Calculated properties

formula, space group, system, functional, remark, result, experiment
Sn2Si3C2Ge3, R3m, "(11-20) surface, 7.4 Å film", optB86b-vdW, doubtful: it includes the strain energy of another functional's geometry, surface energy γ 0.64 J m-2, -
ordered In₀.₅Al₀.₅N, "I4̄2d, tetragonal", "(110) surface plane, 8.4 Å film", SevenNet-0+D3(BJ) (machine-learned potential), -, surface energy γ 2.02 J m-2, -
TaNbO5, P21/m, "(010) surface, 9.6 Å film", PBE, doubtful: it includes the strain energy of another functional's geometry, surface energy γ 0.68 J m-2, -
ordered In₀.₅Ga₀.₅N, "I4̄2d, tetragonal", "(110) surface plane, 5.1 Å film", HSE06@PBE, -, calculated direct band gap 1.559 eV, "In0.5Ga0.5N (alloy, wurtzite, P63mc): band gap 1.75 eV (film, 295 K, optical absorption)"
monoclinic ZrO₂, -, "(010) surface plane, 5.2 Å film", LDA, -, ionization energy 4.23 eV, -
Ni₂Ga₃, "P3̄m1, trigonal", "(0001) surface plane, 4.9 Å film", PBE, -, mean nearest-neighbour distance 2.502 angstrom; geometric slab thickness excluding atomic radii 3.423 angstrom; shortest interatomic distance 2.492 angstrom, -
Pd2TeSe3, P21, "neutral Se vacancy (site 2 of 3), 24-atom cell, from the pure elements", PET-OMat-S (machine-learned potential), -, formation enthalpy 1.63 eV, -
beta-Ge₃N₄, "P6₃/m, hexagonal", "(0001) surface plane, 7.7 Å film", LDA, -, ionization energy 6.21 eV, -
ordered In₀.₅Ga₀.₅Se, "R3m, rhombohedral", -, PBE+D3(BJ), -, average volume per atom 26.6 Å³ per atom, -
CsCu₂I₃, "Cmcm, orthorhombic", "neutral vacant I site (4-fold site), 24-atom cell, from the pure elements", r2SCAN, doubtful: it includes the strain energy of another functional's geometry, formation enthalpy 2.63 eV, -
In₃As₂Sb, "P3m1, trigonal", -, PBEsol, -, calculated band gap 0.00 eV, -
ZrWTe8, P422, -, PET-OMat-S (machine-learned potential), -, average volume per atom 30.3 Å³ per atom, -
WTiO₄, "Cmmm, orthorhombic", -, PET-MAD-S 1.6 (machine-learned potential), -, lowest ω_opt(Γ) (< 0 if imaginary) 108.7 1/cm, -
ordered Ta₀.₅Nb₀.₅WTe₄, "Pm, monoclinic", -, r2SCAN, -, DOS within ~0.4 eV of E_F 0.346 states/eV per atom, -
ordered InSb₀.₂₅As₀.₅P₀.₂₅, "P4̄2m, tetragonal", -, PET-OMat-S+D3(BJ) (machine-learned potential), -, average volume per atom 29.4 Å³ per atom, -
GaAl₆P₅As₂, "R3m, rhombohedral", -, PBE, -, unit-cell parameter a 3.939 angstrom; lattice parameter c 67.54 angstrom, -